First-principles data

Eu2Ni12SiP6 (P-6) / PBE+U / largest spin moment on one atom: 6.640 μB
orthorhombic Ag5NiSn2 (Pmm2, orthorhombic), +2.4% uniaxial strain along [001] / DFT-LDA / volume: 17 Å³/atom
LiLaSb2O7 (I-4m2) / DFT-LDA (remark: doubtful: the gap is so narrow that the bands may be inverted) / hole mass (harmonic mean over directions): 4.659 m_e
tetragonal Mn6InGaC2 (P4/mmm, tetragonal), +1.5% biaxial strain in the (001) plane / DFT (PBE) / magnetic moment: 1.0 μB/atom
hexagonal BeLu2P2S (P-6m2, hexagonal) / DFT (PBE) / volume: 24 Å³/atom
monoclinic TaVO5 (C2/m, monoclinic) / DFT (PBE) / volume: 16 Å³/atom [measured: TaVO5 (Pnma): volume 16.19 Å³/atom (diffraction)]
trigonal FeCo2Ni (P3m1, trigonal) / DFT (PBE) / density of states within about 0.2 eV of the Fermi level: 0.875 states/eV per atom / mean Fermi velocity: 3.095 10⁵ m/s / spin polarisation near the Fermi level: -59.44 % / largest spin moment on one atom: 2.459 μB / Drude plasma energy (mean over directions): 5.582 eV / Drude plasma energy (in the basal plane): 5.824 eV
trigonal HfW2MoN4 (P-3m1, trigonal), -1.5% biaxial strain in the (10-10) plane / AM05 / density of states within about 0.2 eV of the Fermi level: 0.349 states/eV per atom